PBEsol gives PdCd (P4/mmm) (remark: without LO-TO splitting) an ω$_{max}$(Γ) of 186 cm-1.
PBE gives rocksalt CaS (-1.2% strain applied along the [001] axis) a cell volume per atom of 23.2 Å3/atom. In experiments on unstrained CaS (Fm-3m), the volume is 23.03 Å³/atom (diffraction).
WC gives zinc-blende ZnS (F-43m) (at 3 GPa) a cell volume per atom of 18.5 Å3/atom. Experiment gives ZnS (F-43m) at ambient pressure a volume of 19.84 Å³/atom (diffraction).
r2SCAN gives AlB2-type ZrB$_2$ (-0.5% equibiaxial strain in (10-10)) a cell volume per atom of 10.2 Å3/atom. Experimentally, unstrained ZrB2 (P6/mmm) has a volume of 10.18 Å³/atom (diffraction).
PBEsol predicts that CdO (#225) (+1.5% equibiaxial strain in (111)) has a lowest ω$_{opt}$(Γ) (< 0 if imaginary) of 234.6 cm-1.
PET-OMat-S+D3(BJ) (machine-learned potential) predicts that Ga$_2$AlP$_2$As (#8) has a lowest ω$_{opt}$(Γ) (< 0 if imaginary) of 83.91 cm-1, an orientation-averaged phonon thermal conductivity at 300 K of 29.79 W/mK and an isotropic average of the lattice thermal conductivity tensor at 300 K in the absence of isotopic disorder of 30.42 W/mK.
PBEsol predicts that dhcp Ag (-1.5% equibiaxial strain in (0001)) has a cell length a of 2.811 angstrom, a unit cell dimension c of 9.555 angstrom, a mass per unit volume of 10.96 g cm⁻³, a ⟨d$_{NN}$⟩ of 2.811 angstrom, a shortest Ag–X distance (X in the first shell) of 2.811 angstrom and a maximum first-shell Ag–neighbour separation r$_{max}$ of 2.888 angstrom. Experimentally, unstrained Ag (P63/mmc) has a = 2.886, c = 10 Å (diffraction). Experimentally, unstrained Ag (phase not stated) has a density of 10.5 g/cm³ (293 K, cubic).
PBEsol gives Cr3Si-type Mo$_3$Al (lattice fixed to that of Mo$_3$Si) (remark: doubtful) an electronic density of states near the Fermi level (within about 0.2 eV) of 0.384 states/eV per atom.